Zr₃GeN₂ (P6₃/mmc) / r2SCAN / DOS near E_F (about ±0.4 eV) 0.330 states/eV per atom
BaAg₂Sb₂(110) surface (P4/nmm), thickness t = 4.8 Å / HSE06 / DOS near E_F (about ±0.2 eV) 0.350 states/eV per atom
K₂NaBP₂ (C2/m), neutral vacant K site (8-fold site), supercell size: 36 atoms / LDA (remark: doubtful) / total spin magnetic moment of the cell 0.001 μB / highest spin magnetic moment among all atomic sites 0.000 μB
Ti₃Ir₂NiInAl₂ (Amm2) / r2SCAN / calculated energy gap 0.0 eV
Y2ZnSn (P21/m), (010) surface, 6.3 Å film / r2SCAN / DOS near E_F (about ±0.2 eV) 0.841 states/eV per atom
Li₂YScSe₄ (P2/m) / r2SCAN+rVV10 / calculated widest gap in the density of states around E_F 1.625 eV / calculated energy gap between occupied and unoccupied states 1.625 eV
TiSiSb, thin film exposing the (100) face, around 9 Å in thickness, indices relative to the ordered structure's axes, outermost Ti exchanged for Hf / r2SCAN / work function Φ 4.1 eV
Na₅AuBr₂Cl₂ (C2/m) / HSE06 / formation enthalpy -1.5 eV per atom
Ca₂PbSnO₆ (P2₁/c) / r2SCAN+rVV10 / calculated direct band gap 2.107 eV
Sc8GeAs5 (I-4), neutral As vacancy (site 2 of 2), 28-atom cell / optB88-vdW / DOS near E_F (about ±0.4 eV) 0.986 states/eV per atom
BaCuCrAs₂(100) surface (I4̄m2), thickness t = 6.1 Å / MVS (remark: doubtful: the cells may differ in a second way, such as a distortion that only some of them made, so their differences needn't come from the stated change) / work function Φ 3.3 eV
SrLaCu2Sb2 (P-3m1) / r2SCAN / formation enthalpy -0.9 eV per atom
Ni₉Sn₂Sb (P4/mmm) / r2SCAN / DOS near E_F (about ±0.4 eV) 0.600 states/eV per atom
BaIr2B2 (I4/mmm), (101) surface, 11.1 Å film / HSE06 / work function Φ 4.3 eV
SrAu2Zn2 (I4/mmm) / OFR2 / DOS near E_F (about ±0.2 eV) 0.414 states/eV per atom
Pd2GeO6, neutral O vacancy (next to 1 Ge and 2 Pd) in a sheet, 27-atom cell / HSE06 / distance between the outermost atomic planes 2.029 Å / average outward breathing displacement of the defect's nearest neighbours 0.018 Å / maximum atomic displacement in the host lattice 0.239 Å
YGaI₄ (C2/m), two-dimensional (2D) nanosheet, number of layers: 1 / LDA / valence band maximum below the vacuum level 5.6 eV
Y3As2Bi (P-3m1) / OFR2 (remark: doubtful: it includes the strain energy of another functional's geometry) / formation enthalpy -1.5 eV per atom
MnPt₇Si₂(100) surface (I4/mmm), thickness t = 7.9 Å / PET-OMat-S (machine-learned potential) (remark: not the ground state) / γ_surf 1.7 J/m²
KFeCr₂O₈ (C2/m), neutral Fe antisite on the Cr site, supercell size: 36 atoms / LDA (remark: not the ground state; doubtful: the moment doesn't fit the electron count, so bands are partly filled on this k-mesh) / total spin magnetic moment of the cell 16.79 μB / highest spin magnetic moment among all atomic sites 3.919 μB
ordered CdS₀.₁₂₅Se₀.₈₇₅ (P3m1), neutral vacant Cd site (site 6 of 8), 48-atom simulation cell, with respect to the elemental phases / SevenNet-0 (machine-learned potential) / defect formation energy 2.6 eV
TaNb2WS8 (R3m), neutral Ta-on-Nb antisite (site 2 of 2), 36-atom cell / r2SCAN+D3(BJ) / DOS near E_F (about ±0.4 eV) 0.501 states/eV per atom
Ti₆RuCu₅(010) surface (Cmm2), thickness t = 6.5 Å / PET-MAD-S 1.6 (machine-learned potential) / γ_surf 1.9 J/m²
TaVO₅ (Pnma), Zn atom occupying a vanadium lattice site, 1 of 4 replaced / r2SCAN (remark: doubtful: the moment doesn't fit the electron count, so bands are partly filled on this k-mesh) / total spin magnetic moment of the cell 2.5 μB / highest spin magnetic moment among all atomic sites 1.028 μB
Y8PtSe3S4 (R-3m), neutral S-on-Se antisite, 32-atom cell / HSEsol / DOS near E_F (about ±0.4 eV) 0.385 states/eV per atom
AuCu₆Sn₅ (Pm), In atom occupying a Sn lattice site (site 4 of 5), 1 of 10 replaced / HSE06 (remark: doubtful: it includes the strain energy of another functional's geometry) / ΔE_sub 0.0 eV
epsilon-FeSi(001) surface (P2₁3), thickness t = 4.4 Å / HSE06 / calculated energy gap 0.0 eV [expt.: bulk FeSi (cubic B20, P213): band gap 0.07 eV (single crystal, infrared reflectivity)]
Ti2NbC2N (I4mm), neutral Ti vacancy (next to 2 C and 4 N), 30-atom cell, from the pure elements / HSE06 (remark: doubtful: it includes the strain energy of another functional's geometry) / defect formation energy 4.5 eV
La2Rh4Ga3Al (P-4m2), neutral Al-on-Rh antisite (site 1 of 3), 30-atom cell / r2SCAN+D3(BJ)-ATM / DOS near E_F (about ±0.4 eV) 0.585 states/eV per atom
Ag₄Al₃ (R3), neutral vacant Ag site (site 2 of 2), supercell size: 28 atoms / PBEsol / DOS near E_F (about ±0.4 eV) 0.309 states/eV per atom
LaRhGe(001) surface (C2/m), thickness t = 15.6 Å / PBEsol / γ_surf 0.9 J/m²
Sr₂HgP₂ (Cmc2₁) / BEEF-vdW / calculated widest gap in the density of states around E_F 0.500 eV / calculated energy gap between occupied and unoccupied states 0.500 eV